First-principles data

ordered Si3.5Ge1.5C2 (space group P1, No. 1), N_C (site 1 of 4), substituted fraction x = 1/8 by PBEsol -> substitution energy E_sub -1.10 eV
Mg4LaIr2 (space group P42/mnm, No. 136), (100) facet, d_slab = 12.6 Å by HSE06 (remark: doubtful: it includes the strain energy of another functional's geometry) -> γ_surf 1.33 J/m²
Hf3CoGe2 (space group Pnma, No. 62), (001) facet, d_slab = 15.4 Å by r2SCAN+rVV10 -> density of electronic states g(E) within roughly 0.2 eV on either side of the Fermi level 0.672 states/eV per atom
Y4InSnC2 (space group P-6m2), (11-20) surface, 8.9 Å film by PBEsol (remark: doubtful) -> density of electronic states g(E) within roughly 0.2 eV on either side of the Fermi level 0.580 states/eV per atom
GaAl2Sb3 (space group Cc), (010) surface, 13.0 Å film by HSE06 -> ⟨d_NN⟩ 2.651 Å, distance between the top and bottom atomic planes of the slab 11.43 Å, minimum interatomic distance 2.632 Å
TiTa8 (space group I4/mmm, No. 139), (100) facet, d_slab = 19.6 Å by HSE06 (remark: doubtful: it includes the strain energy of another functional's geometry) -> γ_surf 2.61 J/m²
CsNaPH (space group P3m1), Ge substituting for P, 11.1% Ge by r²SCAN -> total spin moment m_s of the cell 1 μB, largest single-site spin moment (m_max) 0.060 μB
Ba2MgAsSb, thin (100)-oriented layer, ~10 Å thick, indexed on the ordered crystal's axes by HSE06 -> calculated band gap E_g 1.26 eV
CoNiCu3Al5 (space group P4mm, No. 99), (110) facet, d_slab = 6.2 Å by r²SCAN -> largest single-site spin moment (m_max) 1.298 μB
Mn3Cr5Co (space group Imm2, No. 44) by r²SCAN (remark: doubtful) -> formation enthalpy 0.17 eV per atom
BaMnAs2O8 (space group C2/m), (100) surface, 4.0 Å film by r2SCAN+rVV10 (remark: not the ground state) -> largest single-site spin moment (m_max) 1.410 μB
Ca2Cu2Ga (space group Immm, No. 71), (100) facet, d_slab = 8.5 Å by r²SCAN (remark: doubtful) -> density of electronic states g(E) within roughly 0.2 eV on either side of the Fermi level 0.441 states/eV per atom
TiGeO4 (space group I-4m2, No. 119), (100) facet, d_slab = 3.7 Å by r²SCAN -> calculated minimum direct band gap 4.401 eV
H2InPO5 (space group P-1, No. 2), (001) facet, d_slab = 13.0 Å by PET-MAD-S 1.6 (machine-learned potential) -> γ_surf 0.36 J/m²
Mg4ZnSn3 (space group P4/mmm, No. 123) by HSE06 -> density of electronic states g(E) within roughly 0.2 eV on either side of the Fermi level 0.334 states/eV per atom
Ba6In4O10TeSe (space group I4/mmm, No. 139) by r²SCAN -> electron band mass 0.21 m₀
chalcopyrite silver aluminum sulfide, Li_Al, substituted fraction x = 1/10 by PBEsol -> substitution energy E_sub 2.29 eV
Ti3Pd5 (space group P4/mmm, No. 123), W_Pd (next to 5 Pd and 5 Ti), substituted fraction x = 1/20 by PBEsol -> substitution energy E_sub 2.80 eV
Ru2RhNi2Al5 (space group P4mm, No. 99), (110) facet, d_slab = 4.2 Å by HSE06 (remark: doubtful: it includes the strain energy of another functional's geometry) -> γ_surf 2.25 J/m²
Pt4Ag (space group C2/m, No. 12) by r²SCAN -> cell volume per atom 15.6 Å3/atom
Rb2PoCl6 (space group I4/m, No. 87), (101) facet, d_slab = 11.9 Å by LDA -> CBM depth below vacuum 3.67 eV
YCu2BiO2Se2 (space group P4mm, No. 99), P_Se (site 1 of 2), substituted fraction x = 1/8 by PBEsol (remark: doubtful) -> total spin moment m_s of the cell 0.332 μB, largest single-site spin moment (m_max) 0.057 μB
Cu4Zn2SiGeS8 (space group C2) by sX-LDA -> calculated band gap E_g 2.18 eV
ilmenite-type calcium stannate, (10-11) facet, d_slab = 4.5 Å by TM -> ionization energy 4.55 eV; vs observed: CaSnO3 (Pnma): ionisation energy = 8.207 eV (film, 17 nm, in situ UPS)